DFT results

LaZn2 in Fd-3m | r2SCAN meta-GGA | V/N 20.9 A^3/atom [measured: LaZn2 (Imma): volume 23.00 Å³/atom (diffraction)]
Cr4V2O9 in P-3c1 | HSE06 hybrid DFT | largest unsigned sphere-projected magnetic moment among chromium sites 2.44 μB | largest unsigned sphere-projected magnetic moment among vanadium sites 1.50 μB
Tl3CdNi2F9 in P-3m1 | r²SCAN+U | mn* parallel to the (001) plane 0.72 m₀ | electron effective mass along c 0.69 m₀
La2Se3 (lanthanum(III) selenide) in P-3m1 | r²SCAN+rVV10 | energy above the hull (EAH) 98 meV atom⁻¹ | cohesion energy 5.57 eV atom⁻¹ | theoretical density 5.72 g/cm³ [measured: La2Se3 (I-43d): cohesive energy 5.11 eV per atom (heats of formation), density 6.32 g/cm³]
Mn2Au6Al in P42/mnm | r2SCAN meta-GGA | V/N 16.7 A^3/atom
La8PdAu2 in C2/m | r2SCAN meta-GGA | R at λ = 450 nm 60 % | R at λ = 550 nm 66 % | R at λ = 633 nm 67 % | R at λ = 650 nm 67 %
SrCa2SnS4 in P2/m | HSE06 hybrid DFT | theoretical min. direct gap 2.69 eV | theoretical SOC-corrected band gap 2.52 eV | theoretical min. direct gap (incl. SOC) 2.66 eV
MnRu5Al6 in Immm | r2SCAN meta-GGA | elastic shear modulus 118 GPa | E-modulus 294 GPa | negative ratio of transverse to axial strain 0.25 | theoretical density 7.46 g/cm³ | bulk modulus (K) 195 GPa | universal anisotropic index 0.13
Ti5Zn3 in P4/mmm | r2SCAN meta-GGA | ε2 at 0.5 eV excluding the intraband (Drude) term 27 | ε2 at 0.75 eV excluding the intraband (Drude) term 27 | ε2 at 1 eV excluding the intraband (Drude) term 30 | ε2 at 1.25 eV excluding the intraband (Drude) term 31 | ε2 at 1.5 eV excluding the intraband (Drude) term 32 | ε2 at 2 eV excluding the intraband (Drude) term 26
MgCdSe2 in P3m1 | r²SCAN+rVV10 | effective mass of electrons 0.14 m₀
Ti3Ga2N in P4132 | r2SCAN meta-GGA | N 2p electron count per atom (filled states) 4.2 | mean energy of the filled nitrogen 2p states measured from the Fermi level -4.62 eV
Cu3PSe3S in Cm | r2SCAN meta-GGA | average Bader charge of Cu 0.47 e | average Bader charge of P 0.61 e | average Bader charge of Se -0.44 e | average Bader charge of S -0.70 e